With BEEF-vdW, we obtain for Ca2Ag2CoO2S2 in I4/mmm, tetragonal a near-E_F spin polarization of -72.85 %.

With r2SCAN, we obtain for Al incorporated on the Co sublattice in CoPtO4 in I41md, tetragonal (1 out of 4) (remark: doubtful) a near-E_F spin polarization of -44.83 %, a net spin magnetic moment per cell of 3.874 μ_B and a maximum atom-resolved spin moment of 0.386 μ_B.

Calculations on Cr incorporated on the Ti sublattice in ordered Hf0.25Zr0.5Ti0.25N in P-6m2, hexagonal (1 out of 4) with HSE06 yield a near-E_F spin polarization of -8.61 %, a net spin magnetic moment per cell of 3.135 μ_B and a maximum atom-resolved spin moment of 2.449 μ_B.

With HSE06, we obtain for a neutral Co antisite on the Pd site in CoPdO3 in R-3, rhombohedral (40-atom simulation cell) a near-E_F spin polarization of 31.21 % and a maximum atom-resolved spin moment of 2.645 μ_B.

Calculations on Ir incorporated on the Os sublattice in CsK2OsO4 in I-4m2, tetragonal (1 out of 4) with r2SCAN yield a near-E_F spin polarization of 95.53 %.

Calculations on the (110) surface of CoAgCu4 in P4mm (5.5 Å film) with HSE06 (remark: doubtful) yield a near-E_F spin polarization of 10.72 %.

With HSE06, we obtain for the EuHgPb(10-10) surface in P63mc, hexagonal (d_slab = 12.9 Å) a near-E_F spin polarization of 41.29 % and a maximum atom-resolved spin moment of 7.051 μ_B.

With PBEsol, we obtain for Mn incorporated on the Hf sublattice in HfCuSn in P4/nmm, tetragonal (1 out of 8) a near-E_F spin polarization of -0.80 %.

Calculations on a (110) slab of MgMnAu2 (thickness of about 9 Å, with substitution of the outermost Mg by Cd) with HSE06 (remark: doubtful) yield a near-E_F spin polarization of -16.85 %.

Calculations on orthorhombic MnCoSi with GAM yield a near-E_F spin polarization of -37.60 % and a maximum atom-resolved spin moment of 3.286 μ_B. Experimentally, it has an ordered moment of 2.2 μB (for Mn, roughly, in the non-collinear state).

Calculations on the L12 FePd3(311) surface in Pm-3m, cubic (d_slab = 5.8 Å) with AM05 (remark: doubtful) yield a near-E_F spin polarization of -50.49 %.

Calculations on Co incorporated on the Cu sublattice in tetra-auricupride (AuCu) (1 out of 16) with LDA (remark: doubtful) yield a near-E_F spin polarization of -28.27 %.

Calculations on Ti incorporated on the Hf sublattice in HfMn in Fd-3m, cubic (1 out of 12) with r2SCAN (remark: doubtful) yield a near-E_F spin polarization of 1.20 %.

With r2SCAN, we obtain for Ca substituting for V in spinel MgV2O4 in Fd-3m (25% Ca) (remark: not the ground state) a near-E_F spin polarization of 99.99 %, a net spin magnetic moment per cell of 5 μ_B and a maximum atom-resolved spin moment of 1.386 μ_B.

With r2SCAN, we obtain for the (001) surface of CeSb in Fm-3m (15.7 Å film) (remark: doubtful) a near-E_F spin polarization of 95.18 %.

With PBEsol, we obtain for the (100) surface of CeCuOTe in P4/nmm (6.0 Å film) a near-E_F spin polarization of 95.81 % and a maximum atom-resolved spin moment of 0.813 μ_B.

With LDA, we obtain for the FeZn2(110) surface in I4/mmm, tetragonal (d_slab = 7.3 Å) (remark: doubtful) a near-E_F spin polarization of -35.75 %.

Calculations on Si substituting for Al (site 3 of 4) in NiCu3Al2 in P3m1 (25% Si) with optB86b-vdW yield a near-E_F spin polarization of -8.94 % and a maximum atom-resolved spin moment of 0.274 μ_B.

Calculations on the (100) surface of NpAsS in P4/nmm (7.6 Å film) with LDA yield a near-E_F spin polarization of 83.93 % and a maximum atom-resolved spin moment of 3.284 μ_B.

With HSEsol, we obtain for the IrRhCoAl3(110) surface in P4mm, tetragonal (d_slab = 4.2 Å) a near-E_F spin polarization of -12.60 % and a maximum atom-resolved spin moment of 1.756 μ_B.

With r2SCAN, we obtain for Ti4Mn16AlGa3 in P-43m (remark: doubtful) a near-E_F spin polarization of 32.27 % and a maximum atom-resolved spin moment of 1.257 μ_B.

With PBEsol, we obtain for Ni incorporated on the Co sublattice in Ti2Rh2CoCuAl2 in P-4m2, tetragonal (1 out of 4) (remark: doubtful: the cells may be in different spin or electronic states, so their differences needn't come from the stated change) a near-E_F spin polarization of 6.65 % and a net spin magnetic moment per cell of 2.727 μ_B.

Calculations on Fe incorporated on the Cu sublattice (site 1 of 6) in Co2NiCu3 in P3m1, trigonal (Fe doping level: 16.7%) with LDA (remark: doubtful: the cells may be in different spin or electronic states, so their differences needn't come from the stated change) yield a near-E_F spin polarization of -45.53 % and a net spin magnetic moment per cell of 8.884 μ_B.

With PBEsol, we obtain for O incorporated on the F sublattice in NaRhF6 in Fm-3m, cubic (O doping level: 16.7%) a near-E_F spin polarization of 32.71 %.

Calculations on L12 MnPt3 in Pm-3m with PBEsol (remark: doubtful) yield a near-E_F spin polarization of 38.51 %.

Calculations on Pb incorporated on the Ga sublattice (next to 6 Ga and 6 V) in V3MnGa2C2 in P3m1, trigonal (Pb doping level: 25%) with LDA yield a near-E_F spin polarization of 7.67 %.

With r2SCAN+rVV10, we obtain for Co incorporated on the Ti sublattice in titanium monosulfide (TiS) in P63/mmc, hexagonal (1 out of 18) a near-E_F spin polarization of 0.71 % and a maximum atom-resolved spin moment of 1.876 μ_B.

With PBEsol, we obtain for the (100) surface of FeHgO in C2/m (4.3 Å film) a near-E_F spin polarization of -54.79 % and a maximum atom-resolved spin moment of 2.452 μ_B.

With HISS, we obtain for the MnNi2Zn(110) surface in Fm-3m, cubic (d_slab = 6.0 Å) (remark: doubtful) a near-E_F spin polarization of 10.35 %.

Calculations on the U2PN2(10-11) surface in P-3m1, trigonal (d_slab = 11.6 Å) with PBEsol yield a near-E_F spin polarization of 56.03 %.

With HSE06, we obtain for a neutral Ni antisite on the Rh site (next to 8 Ni and 4 Rh) in Rh3Ni2 in I4/mmm, tetragonal (25-atom simulation cell) a near-E_F spin polarization of -43.32 %, a net spin magnetic moment per cell of 26.79 μ_B and a maximum atom-resolved spin moment of 1.234 μ_B.

With r2SCAN, we obtain for the Sc4CoCu3(110) surface in P4/mmm, tetragonal (d_slab = 8.9 Å) a near-E_F spin polarization of -0.65 % and a maximum atom-resolved spin moment of 1.399 μ_B.